compound, symmetry, system, functional, remark, highest phonon wavenumber at q = 0 (without LO–TO splitting) [cm⁻¹], experiment
rhombohedral Sb, R-3m, +3.38% shear strain between [1-100] and [0001], HSE06, without LO-TO splitting, 166, "Sb (R-3m): highest zone-centre phonon 150 cm⁻¹ (at room temperature, by Raman spectroscopy, on crystalline antimony of 99.999% purity)"
BaCaAg2As2, P-3m1, -1% biaxial strain in the (11-20) plane, r2SCAN, without LO-TO splitting, 203, -
Ti2SnN, R3m, -, PBEsol, without LO-TO splitting, 564, -
Ba2HfZrO6, P4/mmm, -0.8% biaxial strain in the (001) plane, r2SCAN, without LO-TO splitting, 811, -
RbClF6, R-3m, on the lattice of RbBrF6, r2SCAN+D3(BJ)-ATM, without LO-TO splitting, 584, -
SrPbSO6, P312, -, HSE06, without LO-TO splitting, 748, -
SrMgAgSn2, I-4m2, "+3% uniaxial strain along [001], other dimensions held", HSE03, without LO-TO splitting, 219, -
CuZnSb, Cmcm, -, r2SCAN+rVV10, without LO-TO splitting, 240, -
Co3Si, P6_3/mmc, +1.2% uniaxial strain along [0001], HSE06, without LO-TO splitting, 367, -
SrPb4, I4/mmm, -, PBEsol, without LO-TO splitting, 105, -
anti-K2NiF4-type Ca4As2O, -, -, PBEsol, without LO-TO splitting, 426, -
Hg4CdSeTe4, R3m, on the lattice of Hg4ZnSeTe4, r2SCAN, without LO-TO splitting, 169, -
Sc2CoIn, P4/mmm, -1% biaxial strain in the (100) plane, PET-OMat-S (machine-learned potential), without LO-TO splitting, 265, -
Cd4SSe3, R3m, +1% biaxial strain in the (0001) plane, PBEsol, without LO-TO splitting, 269, -
Sr3Ti2SnO9, P-3m1, -3.6% uniaxial strain along [11-20], r2SCAN, without LO-TO splitting, 863, -
Mg2HgSn, Fm-3m, -, PBEsol, without LO-TO splitting, 171, -
TlInS, Cmcm, "-2.4% biaxial strain in the (001) plane, other dimensions held", PBEsol, without LO-TO splitting, 213, -
CdZn5S4Te2, Cm, -, PBEsol, without LO-TO splitting, 312, -
Mg2Cd3S3Se2, R3m, +3% biaxial strain in the (0001) plane, PBEsol, without LO-TO splitting, 346, -
ScHfP2, P4/mmm, -, SevenNet-0 (machine-learned potential), without LO-TO splitting, 308, -
Ca2BiBr, R-3m, +2% uniaxial strain along [0001], PBEsol, without LO-TO splitting, 196, -
MgMnPd4Au2N2, I4/mmm, -, PBEsol, not the ground state; without LO-TO splitting, 623, -
BaSrNb2O6, Fm-3m, at 10 GPa, PBEsol, without LO-TO splitting, 809, -
Ti3Ta2NbMn3Ru3, Cmm2, -, HSE06, without LO-TO splitting, 354, -